Pb3Sb4O9 in R3, temperature: 300 by Boltzmann equation in r2SCAN → mean width of the phonons, as a share of their frequency, at 300 K by the Boltzmann equation in r2SCAN 8.42 %
VO2 in Pmma by r2SCAN+U → calculated band gap 0.50 eV; vs experimental value: VO2 (P21/c): band gap 0.6 eV (298 K)
tetragonal Mn8FeGe7N16 in P-4, tetragonal, double counting: fixed, bands: r2scan, kelvin: 600 by r2SCAN+DMFT at 600 K with a fixed double counting → resistivity's change with a tenth of the assumed scattering rate 34 %, paramagnet's power factor at 600 K by DMFT 0.0 μW/(cm K²), paramagnet's electronic thermal conductivity at 600 K by DMFT 0.4 W/(m K)
Hg3MoO4 in P2/c by r2SCAN+rVV10 → calculated band gap 0.93 eV
monoclinic Se5S in C2/c, monoclinic, temperature: 600, bands: hse06, carriers: electrons, doping: 19 by phonons at Γ and the response to a field (r2SCAN+rVV10) → static permittivity, as AMSET was given it 8.5, polar phonon's effective energy 13 meV
trigonal Ti6ON in P-31c, trigonal, (11-23) face by r2SCAN meta-GGA → work function 3.47 eV
tetragonal Pt2ThSe4 in P4/mnc, tetragonal by r2SCAN meta-GGA → bulk modulus 75 GPa
orthorhombic HfZrRuPtSb2 in Pmm2, orthorhombic, (010) face by r2SCAN meta-GGA → surface energy 1.83 J/m2
Y4ZrN5 in I4/m by r2SCAN+rVV10 → width of the clear window above the lowest plasmon 0.79 eV, width of the hyperbolic range of photon energy 0.00 eV, chroma C* 20, lightness L* 46, redness a* -7, yellowness b* -19
rock salt ThP by r2SCAN meta-GGA → density 8.64 g/cm³, energy above competing phases -310 meV/atom, cohesive energy 6.40 eV/atom, states at Fermi level 0.60 per eV per atom; vs experimental value: density 8.81 g/cm³ (cubic), cohesive energy 1270 kJ/mol (heats of formation)
monoclinic Dy2O3 by r2SCAN+rVV10 → bulk modulus 165 GPa; vs experimental value: Dy2O3 (Ia-3): bulk modulus 150.6 GPa (polycrystal, sonic resonance)
tetragonal CaAg2Si2 in P4/nmm, tetragonal, (001) face by r2SCAN meta-GGA → surface energy 0.87 J/m2
orthorhombic Cr4TiMoN6 in Pmmn, orthorhombic by a learned potential, on a structure that the potential relaxed and DFT didn't → volume by a learned potential, on a structure that it relaxed and DFT didn't 9.13 Å³ per atom, formation energy by a learned potential, on a structure that it relaxed and DFT didn't -0.721 eV per atom, energy above rivals by a learned potential, on a structure that it relaxed and DFT didn't 16 meV per atom
rhombohedral Be2GeO4 in R-3, rhombohedral, temperature: 300 by Boltzmann equation in r2SCAN → mean lattice thermal conductivity at 300 K by the Boltzmann equation in r2SCAN 32.57 W/(m K), lattice thermal conductivity in its worst direction at 300 K by the Boltzmann equation in r2SCAN 27.54 W/(m K), ratio of the best direction's lattice thermal conductivity to the worst's at 300 K by the Boltzmann equation in r2SCAN 1.55, mean width of the phonons, as a share of their frequency, at 300 K by the Boltzmann equation in r2SCAN 0.41 %, share of the lattice thermal conductivity that is tunnelling between modes at 300 K by the Boltzmann equation in r2SCAN 1.60 %
orthorhombic KNaGa2BiSb7 in Pmn2_1, orthorhombic, temperature: 600, bands: hse06, carriers: electrons, doping: 19 by AMSET without the carriers' screening of phonons (r2SCAN's bands fitted to HSE06's, with spin-orbit coupling) → rate at which polar phonons scatter electrons in the pure crystal at 600 K 59.9 per ps, Seebeck coefficient with 10¹⁹ electrons per cm³ at 600 K by AMSET -261 μV/K
Sr7Al6HfO18 in R-3 by r2SCAN meta-GGA → volume 14.0 Å³/atom
rhombohedral La8Mg2N9 in R-3m, rhombohedral by r2SCAN meta-GGA → net magnetic moment 0.00 μB/atom
Mo3GeB4 in P-6m2 by r2SCAN meta-GGA → density 7.99 g/cm³, energy above competing phases 116 meV/atom, states at Fermi level 0.40 per eV per atom
rhombohedral CsMgH3 in R-3m, rhombohedral by r2SCAN meta-GGA → net magnetic moment 0.00 μB/atom
tetragonal Cu13Cd2Sn3 in I-4m2, tetragonal by r2SCAN, quasi-harmonic to first order → mean linear thermal expansion at 300 K by r2SCAN 20.2 10⁻⁶/K, mean Grüneisen parameter at 300 K by r2SCAN 2.54, thermal pressure coefficient at 300 K by r2SCAN 7.15 MPa/K
tetragonal BaLa2O2 in I4/mmm, tetragonal by r2SCAN meta-GGA → net magnetic moment 0.00 μB/atom
LiAg3Ni2O6 in C2/m by r2SCAN+U → energy above competing phases 9 meV/atom
orthorhombic LuCoH3 in Cmcm, orthorhombic by HSE06 hybrid DFT → calculated least direct gap 1.00 eV
monoclinic MgCdSb4 in C2, monoclinic by HSE06 hybrid DFT → calculated band gap 1.00 eV
monoclinic Ba2SmMoO6 in C2/m, monoclinic by r2SCAN+U (remark: 4f levels left out) → calculated least direct gap 0.95 eV
liebenbergite (Ni2SiO4), (100) face by r2SCAN+U → ionization energy 5.63 eV
hexagonal Re6RuOs in P-6m2, hexagonal by r2SCAN meta-GGA → energy above competing phases 0 meV/atom, states at Fermi level 0.76 per eV per atom
orthorhombic SrV2O6 in Pnma, orthorhombic, (011) face by r2SCAN meta-GGA → surface energy 0.63 J/m2
tetragonal MgScZr2N4 in I-4m2, tetragonal by r2SCAN meta-GGA → bulk modulus 224 GPa
Nd9Th in P4/m by r2SCAN+rVV10 (remark: 4f moments left out) → net magnetic moment 0.00 μB/atom
Mn2Al8C5 in R-3m, (10-14) surface by r2SCAN meta-GGA → surface energy 1.42 J/m2
CrCd3Al28Sb32 in P-43m by r2SCAN+rVV10 → bulk modulus 55 GPa